At the DFT (r2SCAN) level, tetragonal C1 N3 Nb2 Ta2 (space group I4/mmm) (P = 10 GPa) shows a cell parameter a of 4.380 Å, a c-axis length of 8.782 Å, a density ρ of 11.86 g/cc, a mean NN distance of 2.173 Å, a shortest Ta–neighbor distance in the first coordination shell of 2.190 Å and a distance from tantalum to the furthest atom in its first coordination sphere of 2.195 Å.
At the DFT (PBEsol) level, rhombohedral ordered GeTe0.25Se0.75 (space group R3m) (remark: doubtful: the gap is so narrow that the bands may be crossed or inverted) shows a calculated smallest valence-to-conduction band gap at the same k-point of 0.136 eV.
According to DFT (PBE), monoclinic CoSb2 (space group P21/c) has a cell parameter a of 6.531 Å, a cell length b of 6.411 Å, a c-axis length of 6.567 Å, a density ρ of 8.204 g/cc, a mean NN distance of 2.538 Å and a lattice angle β of the conventional cell of 117.1 degrees. Experimentally, CoSb2 (P21/c) has a = 6.508, b = 6.388, c = 6.543 Å (powder, on the paper's own axes) and a density of 8.34 g/cm³ (300 K).
At the DFT (r2SCAN) level, LuAuSn (space group F-43m) shows a bulk modulus of 95 GPa.
At the GW (G₀W₀@LDA) level, TiNiGe half-Heusler shows a calculated bandgap energy of 0.98 eV.
According to DFT (PBE), a free-standing 2D crystal of Se1 Sn1 Te1 has a vacuum work function of 5.22 eV.
According to DFT-LDA, Ta2GaAl (space group Pmmm) (remark: doubtful: it includes the strain energy of another functional's geometry) has a heat of formation of -0.19 eV atom⁻¹.
According to DFT (PBE), monoclinic Ge1 N8 Si4 Sn1 (space group Pm) (uniaxially strained by -2.4% along [100]) has a volume per atom of 11.7 Å³ per atom.
According to MACE-MPA-0 (machine-learned potential), rhombohedral B2 Mg1 O6 Zr1 (space group R-3) has a bulk modulus of 131 GPa.
At the HSE06@PBE level, Ga3P2As (space group P3m1) shows a calculated bandgap energy of 2.04 eV.
According to PET-OMAD-S (machine-learned potential), B1 cadmium selenide has a bulk modulus of 66 GPa. In experiments on it, the bulk modulus is 74 GPa (6-coordinate, high-pressure phase).
According to MACE-MPA-0+D3(BJ) (machine-learned potential), HfZrCl8 (space group P2) has a volume per atom of 28.1 Å³ per atom.
At the PET-OMat-S (machine-learned potential) level, ZrNbSi4 (space group F222) shows a volume per atom of 15.7 Å³ per atom.
At the WC level, WRu (space group Cmmm) (on the lattice of WMo) shows a mean density of states in a window of roughly ±0.2 eV centred on EF of 1.298 states/eV per atom and an average Fermi velocity of 4.094 10⁵ m/s.
According to DFT (PBE), tetragonal Co1 Ni1 Sn1 Zn1 (space group P4mm) has a volume per atom of 13.9 Å³ per atom.
According to DFT-LDA, orthorhombic La1 O6 Rb1 Zr2 (space group Amm2) has a hole effective mass (harmonic mean over directions) of 1.357 mₑ.
At the DFT (PBE) level, cubic PbHfO3 (space group Pm-3m) (at 3 GPa) shows a hole effective mass (harmonic mean over directions) of 0.456 mₑ.
At the DFT (PBE) level, cubic Cs1 F3 Mo1 (space group Pm-3m) shows a mean density of states in a window of roughly ±0.2 eV centred on EF of 0.165 states/eV per atom, a spin polarization around the Fermi energy of 99.84 % and a max. atomic spin moment ms of 4.116 Bohr magnetons.
According to PET-OMat-S (machine-learned potential), tetragonal Ca1 Fe1 Mn1 P2 (space group I-4m2) has a heat of formation of -0.83 eV atom⁻¹.
According to PBE+D3, Ga2Al3P3As2 (space group Cm) (-4.5% biaxial strain in the (100) plane) has an electron effective mass of 0.34 mₑ.
At the DFT (PBE) level, orthorhombic ordered Ti0.5Zr0.5O2 (space group Cmmm) shows a wavenumber of the lowest-lying optical phonon at the Brillouin zone centre (negative if imaginary) of -210.5 cm-1, a mean high-frequency relative permittivity of 6.444 and a directionally averaged long-wavelength refractive index of 2.538. Measurements on Ti0.5Zr0.5O2 (Pbcn) find a refractive index of 2.2 (film, at 500 nm).
According to r2SCAN+D3(BJ), zincblende aluminum antimonide has a G_Hill of 32.62 GPa, a Hill Young's modulus EH of 82.36 GPa, an elastic constant C11 of 87.91 GPa, an elastic constant C12 of 42.75 GPa and an elastic constant C44 of 41.74 GPa. As measured, it has a shear modulus of 33 GPa (polycrystal, 298 K), a Young's modulus of 79.4 GPa (zincblende, isotropic polycrystal average), a C11 of 89.39 GPa (sphalerite, 300 K, ultrasonic wave propagation), a C12 of 43.41 GPa (single crystal, 298 K) and a C44 of 40.76 GPa (single crystal, 298 K).
According to vdW-DF2, cubic B3 In1 N4 (space group P-43m) has a bulk modulus of 228 GPa.
At the DFT (PBEsol) level, rhombohedral bismuth ferrite (space group R3c) ((0001) plane strained biaxially by +1.5%, remaining dimensions unchanged) shows a max. atomic spin moment ms of 3.647 Bohr magnetons and a direction-averaged in-plane stress σip (positive for tension) of 5.015 GPa. Measurements on unstrained BiFeO3 (R3c) find an ordered moment of 3.75 μB (for Fe).
At the PET-OMAD-S (machine-learned potential) level, orthorhombic Pt1 Si1 Ti1 (space group Pnma) (ε_biax = +0.8% in the (001) plane) (remark: without LO-TO splitting) shows a maximum zone-center phonon frequency (no LO-TO splitting) of 423 cm-1.
At the hybrid DFT (HSE06) level, monoclinic GST (space group Cm) (remark: doubtful: the gap is so narrow that the bands may be crossed or inverted) shows a calculated bandgap energy of 0.11 eV. In experiments on Ge2Sb2Te5 (amorphous), the optical gap is 0.7 eV (approximate).
According to PET-OMat-S (machine-learned potential), trigonal Al2 N1 P1 (space group P3m1) (ε_biax = +2% in the (0001) plane) has a volume per atom of 15.7 Å³ per atom.
At the DFT (PBE) level, tetragonal barium iron tantalate (space group P4/mmm) (collinear AFM, moments changing sign from one (100) plane to the next) shows a volume per atom of 13.9 Å³ per atom.
According to optB88-vdW, monoclinic ordered NiGe0.25Si0.75 (space group Pm) has a volume per atom of 12.8 Å³ per atom.
According to MACE-MPA-0 (machine-learned potential), hexagonal As1 B1 Nb2 (space group P6_3/mmc) (remark: without LO-TO splitting) has a maximum zone-center phonon frequency (no LO-TO splitting) of 485 cm-1.
According to DFT (PBE), tetragonal ordered Sn0.0625Ge0.0625Si0.875 (space group P-42m) (ε_biax = -0.8% in the (001) plane) has a volume per atom of 21.2 Å³ per atom.
According to optB88-vdW, orthorhombic Hf1 O9 Pb3 Ti2 (space group Cmmm) (P = 8 GPa) has a calculated smallest valence-to-conduction band gap at the same k-point of 2.179 eV.